DFT results

MgZnI4 in P2/m / PBEsol+D3 / volume 31.5 Å³/atom
tetragonal ordered RbCl0.8I0.2 in P4/mmm, at 1.5 GPa / GGA-PBE / lattice constant a 9.340 Å / lattice constant c 4.106 Å / density 3.227 g/cm³ / mean distance to the nearest neighbour 3.309 Å
SnSi3 in P-4m2 / GFN1-xTB (tight binding) / volume 24.1 Å³/atom
GaPO4 in C2221, +0.8% uniaxial strain along [010] / B3LYP / theoretical smallest direct gap 6.739 eV; vs measured: unstrained GaPO4 (P3121): band gap = 7.1 eV
GeSi3O8 in C2, +2.4% uniaxial strain along [010] / rigid-ion Morse (force field) / energy relative to the unstrained cell 1.034 meV/atom / uniaxial stress, positive in tension 0.893 GPa
zinc-blende GeC in F-43m / r2SCAN+SOC / energy relative to the P3m1 structure -1.42 meV/atom
B1 strontium selenide, +3% biaxial strain in the (001) plane, other dimensions held / PET-MAD-S 1.6 (machine-learned potential) / energy relative to the unstrained cell 18.38 meV/atom / mean in-plane stress, positive in tension 2.928 GPa
trigonal ordered CuIn0.5Al0.5O2 in P-3m1 / r²SCAN / lattice constant a 3.067 Å / lattice constant c 11.54 Å / density 5.880 g/cm³ / mean distance to the nearest neighbour 1.897 Å
BaSb2O6 in P-31m, +2.4% biaxial strain in the (0001) plane / PW91 (remark: without LO-TO splitting) / top optical phonon 594 cm-1
LiGaO2 in Pna21 / HSE06@PBE / theoretical band gap 5.02 eV; vs measured: band gap = 5.6 eV (orthorhombic)
cubic cerium monosulfide (CeS) in Fm-3m, on the lattice of LaS / WC / theoretical band gap 0.00 eV; vs measured: unstrained CeS (cubic, Fm-3m): band gap = 0 eV (metallic, no gap)
tetragonal Ru3Mn in P4/mmm / r²SCAN (remark: doubtful) / volume 12.8 Å³/atom
hexagonal silica (SiO2) in P6222, +0.5% uniaxial strain along [0001] / GGA-PBE / theoretical smallest direct gap 5.725 eV; vs measured: unstrained SiO2 (P42/mnm): optical gap = 8.75 eV (single crystal, 290 K, optical absorption threshold)
1T-TiSSe / optB88-vdW / bulk modulus 39 GPa
InGa3Se4 in P3m1 / LDA / volume 25.0 Å³/atom
hexagonal AlGaBN3 in P63mc / PBE+D3(BJ) / hole mass (harmonic mean over directions) 0.530 m_e
NaAlSi2N4 in I-4 / GGA-PBE / density 3.174 g/cm³ / mean distance to the nearest neighbour 1.840 Å / lattice constant a 4.562 Å / lattice constant c 8.153 Å / mean distance from the Na site to its 4 nearest neighbours 2.193 Å
trigonal Ni9Fe2Mn in P-3m1 / SevenNet-l3i5 (machine-learned potential) / lowest optical phonon at the zone centre (negative if imaginary) 101.9 cm⁻¹
orthorhombic Pb3SnS4 in Cmmm / GGA-PBEsol (remark: without LO-TO splitting) / top optical phonon 241 cm-1
Li4BaMgSi2 in Pmm2, -3.6% biaxial strain in the (100) plane / GGA-PBEsol (remark: doubtful: the average over energy may be far from the value at the Fermi level itself, and can even change the other way) / density of states within about 0.2 eV of the Fermi level 0.166 states/eV per atom
hexagonal AgK5S3 in P-62m, +3% biaxial strain in the (0001) plane / HSE06@PBE / theoretical smallest direct gap 2.076 eV
tetragonal Pd3As in I-4, -1% biaxial strain in the (001) plane / r²SCAN / lattice constant a 9.973 Å / lattice constant c 4.916 Å / density 10.71 g/cm³ / mean distance to the nearest neighbour 2.493 Å / shortest distance from As to its first shell of neighbours 2.463 Å / longest distance from As to its first shell of neighbours 2.656 Å; vs measured: unstrained Pd3As (I-4): a = 9.974, c = 4.822 Å (X-ray diffraction); unstrained Pd3As (tetragonal, I-4): density = 10.88 g/cm³ (synthetic)
trigonal ordered MgBr1.5I0.5 in P3m1, +3% uniaxial strain along [11-20], other dimensions held / PBE+D3 / theoretical smallest direct gap 2.968 eV
orthorhombic ordered Ge0.5Si0.5O2 in Cmmm, -3% biaxial strain in the (001) plane / PET-OMat-S+D3(BJ) (machine-learned potential) / energy relative to the unstrained cell 23.30 meV/atom / mean in-plane stress, positive in tension -15.11 GPa